DFT results

BEEF-vdW predicts that Ruddlesden–Popper O$_{7}$Sr$_{3}$Ti$_{2}$ has a cell parameter a of 3.945 angstrom and a unit-cell edge length c of 20.566 angstrom. In the lab, it shows a = 3.898, c = 20.341 Å (powder, 300 K, X-ray diffraction).